TPSS predicts that Al2LaO6Sc (P4/mmm) (superlattice with a 1 + 1 repeat) has a theoretical VBM–CBM gap of 2.18 eV.
r²SCAN gives HfTaNb2C4 (P-6m2) (1 + 1 superlattice) a DOS near EF (about ±0.4 eV) of 0.299 states/eV per atom.
PET-OMat-S (machine-learned potential) predicts that NiIr (P4/mmm) (1 + 1 superlattice) has a formation energy per atom of 0.05 eV/atom.
LDA (VWN) predicts that an ultrathin sheet of TaSe2 (tantalum diselenide) (bilayer, one layer rotated by 180°, Se directly above Se) has a DOS near EF (about ±0.2 eV) of 0.820 states/eV per atom.
AM05 gives CoNiSi2Ge2 (P4mm) (1 + 1 superlattice) a theoretical VBM–CBM gap of 0.00 eV.
rev-vdW-DF2 predicts that a sheet of CoI2 (two layers, turned 180°, I over a deeper I) has a net spin moment of 0.33 μB per atom.
HSE06 gives a sheet of PbHgTe2 (two layers, parallel, Te over Te) (remark: doubtful) an electron affinity of 4.45 eV.
Measurements on Ag (P63/mmc) find a volume of 17.81 Å³/atom (diffraction). PET-MAD-S 1.6 (machine-learned potential) gives hcp silver (P63/mmc) a V/N of 17.5 A^3/atom.
Experimentally, HfCo2 (Fd-3m) has a = 6.908 Å (MgCu2 type). r²SCAN predicts that HfCo2 (Fd-3m) has an a-axis length of 6.789 Å, a mass per unit volume of 12.58 g/cc, a mean distance to the closest neighbouring atom of 2.538 Å and an average bond length from Hf to its 16 closest atoms of 2.846 Å.
rev-vdW-DF2 gives an ultrathin sheet of GeS4Sb2 (bilayer, 0° twist, S atop Sb) an a-axis length of 3.847 Å, a mean distance to the closest neighbouring atom of 2.657 Å, an out-of-plane distance between the outermost atoms of 23.01 Å and a spacing d between monolayer centers in the bilayer of 12.97 Å.
LDA predicts that AlGaPAs (P-4m2) (2 + 2 superlattice) has a CBM effective mass of 0.30 m_e.
r²SCAN predicts that B8MoW (Pmmn) (superlattice with a 2 + 2 repeat) has a V/N of 8.5 A^3/atom.
HSEsol predicts that an ultrathin sheet of WS2 (tungsten disulfide) (two monolayers in the same orientation, sulfur above sulfur) has a VBM depth below vacuum of 5.96 eV.
r²SCAN gives HfO6Pb2Zr (P4mm) (superlattice with a 1 + 1 repeat) a hole effective mass (harmonic mean over directions) of 0.597 m_e.
PET-OMat-S (machine-learned potential) gives BiIn2SbSe4 (C2/m) a VRH shear modulus G of 17.62 GPa, a Young's modulus E in the Hill approximation of 46.21 GPa and a highest Gamma-point phonon wavenumber of the calculated cell of 142.4 cm-1.
PBEsol gives Hf2KLaO6 (P4/mmm) a CBM effective mass of 0.56 m_e.
r²SCAN predicts that AgCsO (Cmcm) has a theoretical VBM–CBM gap of 1.65 eV.
r²SCAN gives Ge4Ni2PdPt (Pm) (superlattice with a 1 + 1 repeat) a DOS near EF (about ±0.4 eV) of 0.299 states/eV per atom.
CHGNet 0.3.0 (machine-learned potential) gives Al3As4In (Amm2) a V/N of 24.9 A^3/atom.
LAK predicts that GeSi3Sn2 (Cm) (remark: doubtful: it includes the strain energy of another functional's geometry) has a formation energy per atom of 0.17 eV/atom.
WC predicts that AsGaInN (P3m1) has a DOS near EF (about ±0.4 eV) of 0.300 states/eV per atom.
PBE+D3(BJ) predicts that a sheet of HfSe2 (two layers, turned 180°, Se over Hf) has a bilayer E_bind per unit area of 0.381 J/m².
Experimentally, Au (Fm-3m) has a volume of 16.96 Å³/atom (diffraction). MACE-MPA-0 (machine-learned potential) predicts that face-centered cubic gold has a V/N of 18.1 A^3/atom.
PBE predicts that MgCdZn2S4 (P3m1) (1 + 1 superlattice) (remark: doubtful: it includes the strain energy of another functional's geometry) has a formation energy per atom of -0.88 eV/atom.